First-principles data

LDA predicts that CdZnSeS (R3m) has a volume per atom of 22.9 Å3/atom. PBEsol gives monoclinic Co₄NiPtCu₂ (P2/m) (1 + 1 superlattice) a net spin moment of 0.93 μ_B/atom. r²SCAN gives BiTeF (P63mc) a lattice constant a of 4.172 Å, a c-axis lattice parameter of 11.12 Å, a volumetric mass density of 7.041 g/cm3, an average nearest-neighbor distance of 2.699 Å and a Bi–neighbour distance averaged over the 3 closest atoms of 2.548 Å. In the lab, Fe0.25Co0.25Ni0.25Pt0.25 (alloy, Fm-3m) shows a saturation moment per atom of 1.456 μB (50 K, isothermal magnetization curve). BLYP gives orthorhombic FeCoPtNi (Pmmm) a net spin moment of 1.43 μ_B/atom.